Calculated properties

evGW0@r2SCAN predicts that monoclinic BiO2 (C2/c, no. 15) has a calculated minimum vertical band gap of 2.582 eV. As measured, it has an optical gap of 2.0 eV (monoclinic, powder, UV-Vis diffuse reflectance).

r2SCAN predicts that InGa3Al4As8 (R3m) (on the lattice of InGa3Al4P8) has a calculated minimum vertical band gap of 1.415 eV.

HSE06 gives cubic ordered GaAs0.75P0.25 (P-43m, no. 215) a calculated minimum vertical band gap of 1.646 eV. In the lab, GaAs0.75P0.25 (alloy, F-43m) shows a band gap of 1.72 eV (film, photoluminescence).

B1WC predicts that tetragonal GaAgTe2 (P-4m2, no. 115) has a calculated minimum vertical band gap of 0.523 eV and a median of the optical transition energies of 4.226 eV. Measurements on GaAgTe2 (chalcopyrite, I-42d) find a band gap of 1.32 eV (298 K, direct).

HSE06 gives rhombohedral Co4P4Se3S (R3, no. 146) a calculated minimum vertical band gap of 2.162 eV.

HSE06 gives Ga2GeS5 (Cmcm) a calculated minimum vertical band gap of 2.035 eV and a median of the optical transition energies of 5.824 eV.

TASK gives Sb2Se2Te (R-3m) a calculated minimum vertical band gap of 1.011 eV.

DD-r2SCANH predicts that O1-NiO2 (P-3m1) (+3% uniaxial strain along [0001]) has a calculated minimum vertical band gap of 2.659 eV.